Computed values

When CaLaIn4 (space group F-43m) is calculated with r2SCAN meta-GGA, the ρ is 6.514 g cm⁻³, the mean nearest-neighbour distance is 3.240 angstrom, the lattice parameter a is 8.666 angstrom and the ⟨d⟩ from the In site to its 6 NNs is 3.064 angstrom.

When Mg2Pt9Ir (space group P4/mmm) is calculated with r2SCAN meta-GGA, the ρ is 18.26 g cm⁻³, the mean nearest-neighbour distance is 2.766 angstrom, the lattice parameter a is 3.917 angstrom, the c-axis length is 11.84 angstrom and the ⟨d⟩ from the Ir site to its 12 NNs is 2.773 angstrom.

When Nb2Sn (space group P63/mmc) is calculated with DFT (PBEsol), the ρ is 9.056 g cm⁻³, the mean nearest-neighbour distance is 2.780 angstrom, the lattice parameter a is 4.791 angstrom, the c-axis length is 5.617 angstrom and the Nb-site bond distance averaged over the first neighbor shell is 3.015 angstrom.

When BaIn3 (space group Pm-3m) is calculated with DFT (PBEsol), the ρ is 6.755 g cm⁻³, the mean nearest-neighbour distance is 3.473 angstrom, the lattice parameter a is 4.911 angstrom and the ⟨d⟩ from the Ba site to its 12 NNs is 3.473 angstrom.

We ran r2SCAN meta-GGA on ZrV2WN2 (space group P21/m) and found that its ρ is 9.480 g cm⁻³ and its mean nearest-neighbour distance is 2.106 angstrom.

When B1 GaP is calculated with r2SCAN meta-GGA, the ρ is 4.993 g cm⁻³, the mean nearest-neighbour distance is 2.558 angstrom, the lattice parameter a is 5.117 angstrom and the ⟨d⟩ from the P site to its 6 NNs is 2.558 angstrom. Experimentally, GaP (F-43m) has a density of 4.13 g/cm³ (theoretical density).

We ran r2SCAN meta-GGA on YPb3 (space group Pm-3m) and found that its ρ is 10.29 g cm⁻³, its mean nearest-neighbour distance is 3.436 angstrom, its lattice parameter a is 4.859 angstrom and its ⟨d⟩ from the Y site to its 12 NNs is 3.436 angstrom. As measured, it has a = 4.813 Å (experimental value quoted from Havinga et al. 1970).

When MoCo (space group Pnma) is calculated with DFT (PBEsol), the ρ is 10.24 g cm⁻³, the mean nearest-neighbour distance is 2.479 angstrom, the lattice parameter a is 4.630 angstrom, the lattice constant b is 4.180 angstrom, the c-axis length is 5.193 angstrom and the ⟨d⟩ from the Mo site to its 11 NNs is 2.608 angstrom.

We ran r²SCAN+D3(BJ) on AsS (space group P-3m1) and found that its ρ is 4.253 g cm⁻³, its mean nearest-neighbour distance is 2.514 angstrom, its lattice parameter a is 3.609 angstrom, its c-axis length is 22.22 angstrom and its As-site bond distance averaged over the first neighbor shell is 2.559 angstrom. Measurements on AsS (realgar, P21/c) find a density of 3.48 g/cm³ (mineral specific gravity).

When CsMoSeO6 (space group P312) is calculated with r2SCAN meta-GGA, the ρ is 4.377 g cm⁻³, the mean nearest-neighbour distance is 2.009 angstrom, the lattice parameter a is 5.148 angstrom, the c-axis length is 6.675 angstrom and the ⟨d⟩ from the Se site to its 6 NNs is 1.867 angstrom.

We ran HSE06 hybrid DFT on CsK2Cu3C6 (space group C2/m) and found that its ρ is 2.589 g cm⁻³, its mean nearest-neighbour distance is 1.871 angstrom, its lattice parameter a is 11.70 angstrom, its lattice constant b is 6.451 angstrom, its c-axis length is 8.094 angstrom and its β (conventional cell) is 95.51 degrees.

We ran r2SCAN meta-GGA on Li3CrH6 (space group C2/m) and found that its ρ is 1.590 g cm⁻³, its mean nearest-neighbour distance is 1.762 angstrom, its lattice parameter a is 8.498 angstrom, its lattice constant b is 4.900 angstrom, its c-axis length is 4.758 angstrom and its β (conventional cell) is 123.7 degrees.